Computed values

HfS₂ (110) surface (No. 122), d_slab = 5.8 Å by r²SCAN (remark: doubtful: the cells may differ in a second way, such as a distortion that only some of them made, so their differences needn't come from the stated change) => E_vac − E_CBM 4.59 eV
alpha-Li₃N (101̄0) surface, d_slab = 18.8 Å by r²SCAN (remark: doubtful: the cell may not be fully relaxed) => E_vac − E_CBM 1.59 eV
MoSe2, sheet by GGA-PBEsol => E_vac − E_CBM 3.79 eV
zinc-blende SiSn (110) surface, 8.5-Å-thick slab passivated with hydrogen by GGA-PBE => E_vac − E_CBM 3.34 eV
rock-salt NaBr (110) surface, d_slab = 4.2 Å by HSE06@PBE => E_vac − E_CBM 2.05 eV [experimental value: NaBr (Fm-3m): electron affinity 0.4 eV (experimental parameter quoted from the review by Poole et al.)]
SnSSe (No. 186), nanosheet, 1L nanosheet by HSEsol (remark: doubtful) => E_vac − E_CBM 5.27 eV
Al₃PAs₂ (112̄0) surface (No. 156), d_slab = 7.9 Å by HSE03 => E_vac − E_CBM 4.19 eV
In2Ga2P3Bi (Cm), (010) surface, 4.1 Å film by GGA-PBEsol => E_vac − E_CBM 3.63 eV
Ga2TeSe, sheet by HSE (remark: doubtful) => E_vac − E_CBM 3.51 eV
chalcopyrite GaCuTe₂ (110) surface (No. 122), d_slab = 6.4 Å by GGA-PBEsol => E_vac − E_CBM 4.72 eV
SnGeO₄ (100) surface (No. 113), d_slab = 9.2 Å by PBE0@PBE => E_vac − E_CBM 5.74 eV
ZrSeS₂ (No. 6), nanosheet, 1L nanosheet by rev-vdW-DF2 (remark: doubtful) => E_vac − E_CBM 5.01 eV
zinc-blende SiGe (110) surface, 5.9-Å-thick slab passivated with hydrogen by r²SCAN => E_vac − E_CBM 3.09 eV
ZnMgO₂ (112̄0) surface (No. 166), d_slab = 7.5 Å by GGA-PBE => E_vac − E_CBM 3.84 eV
CsICl₂ (101̄0) surface (No. 166), d_slab = 7.2 Å by GGA-PBEsol => E_vac − E_CBM 3.76 eV
α-cristobalite SiO2 (P41212), (100) surface, 10.2 Å film by LAK => E_vac − E_CBM 4.83 eV [experimental value: SiO2 (amorphous): electron affinity 0.9 eV (300 K, approximate)]
BiAgBa (112̄0) surface (No. 194), d_slab = 4.9 Å by GGA-PBEsol => E_vac − E_CBM 2.89 eV
Ruddlesden-Popper Ba2ZrO4 (I4/mmm), (001) surface, 13.4 Å film by HSE06@PBE => E_vac − E_CBM 0.83 eV
SbBr₃ (No. 148), nanosheet, 1L nanosheet by PBE+D3(BJ) => E_vac − E_CBM 4.17 eV
Na₃PS₄, (001) thin film, slab thickness of about 14 Å, indexed in the ordered cell, S atoms nearest the surface replaced with Te by GGA-PBEsol => E_vac − E_CBM 3.98 eV
beta-Ge₃N₄ (0001) surface, d_slab = 7.7 Å by SCAN => E_vac − E_CBM 5.12 eV
rock-salt RbBr (110) surface, d_slab = 7.4 Å by GGA-PBE => E_vac − E_CBM 1.82 eV
Cs2NaScF6 (Fm-3m), (110) surface, 12.1 Å film by GGA-PBE => E_vac − E_CBM 0.99 eV
clinopyroxene MgGeO3 (C2/c), (001) surface, 10.2 Å film by GGA-PBEsol => E_vac − E_CBM 3.87 eV